According to PBEsol0, Be2HgZn3Te6 in P3m1 has a theoretical direct band gap of 2.107 eV.
At the PET-MAD-S 1.6 (machine-learned potential) level, ZnAl$_2$Se$_4$ in I-42m, No. 121 shows a volume per atom of 24 Å³ per atom. As measured, ZnAl2Se4 (I-4) has a volume of 23.58 Å³/atom (diffraction).
According to vdW-DF-cx, In$_2$AlAs$_2$P in Cm, No. 8 has a directionally averaged hole effective mass (harmonic mean) of 0.127 m_e.
According to r2SCAN+rVV10, NiSiS$_3$ in C2/m, No. 12 (fixed PdSiS$_3$ cell) has a theoretical direct band gap of 1.062 eV.
At the SevenNet-0 (machine-learned potential) level, CsNCO in R3m, No. 160 shows an enthalpy of formation of -1.1 eV per atom.
According to r²SCAN, KTe in Pbam, No. 55 ((001) biaxial strain, ε = -1.6%) (remark: without LO-TO splitting) has a maximum zone-center phonon frequency (no LO-TO splitting) of 157 cm-1.
At the WC level, TaPd$_6$Sn in P4/mmm, No. 123 shows a theoretical band gap of 0.0 eV.
According to HSE06, MgGeAs$_2$ in Pna2$_1$, No. 33 has a theoretical direct band gap of 1.593 eV.
According to PET-OMat-S (machine-learned potential), NbAlCo4 in F-43m has a Hill-averaged shear modulus G$_H$ of 71.08 GPa, a Young's modulus (Voigt–Reuss–Hill average) of 191.1 GPa, a c$_{11}$ of 279.5 GPa, a c$_{12}$ of 167.4 GPa, a c$_{44}$ of 83.33 GPa and a ν (Hill average) of 0.344.
At the r2SCAN+D3(BJ) level, InGaS$_2$Se in Cmc2$_1$, No. 36 (-2.25% [010] uniaxial strain) shows a largest S–ligand distance in the first coordination shell of 2.712 angstrom and a strain averaged over the two transverse directions of 0.297 %.
At the HSE12 level, TaNb$_2$Cr$_2$Mo in Cmmm, No. 65 ((010) biaxial strain, ε = +2.4%) shows a lowest zone-center optical phonon frequency (negative if imaginary) of 75.83 cm-1.
At the PBEsol level, Sc$_4$C$_2$SbTe in P-6m2, No. 187 shows a c$_{33}$ of 191.7 GPa, a c$_{44}$ of 67.88 GPa, a ν (Hill average) of 0.246, a polycrystalline P-wave velocity of 6.029 km s⁻¹, a polycrystalline transverse sound velocity of 3.498 km s⁻¹ and a Debye temperature (elastic) of 444.8 K.
At the rVV10 level, H$_2$SO$_4$ in C2/c, No. 15 (at 3 GPa) shows a theoretical band gap of 5.9 eV.
At the PBEsol level, BaPdPO$_6$ in P312, No. 149 (remark: without LO-TO splitting) shows a maximum zone-center phonon frequency (no LO-TO splitting) of 726 cm-1.
According to r²SCAN, V6Pd2CuAu in Amm2 (-3% uniaxial strain along [001]) has a lowest zone-center optical phonon frequency (negative if imaginary) of 63.17 cm-1.
At the PBEsol level, Cs$_2$RbInI$_4$ in P2/m, No. 10 shows a lowest zone-center optical phonon frequency (negative if imaginary) of 17.51 cm-1, a relative permittivity ε$_r$ (electronic contribution, averaged over directions) of 3.551 and a mean long-wavelength refractive index of 1.885.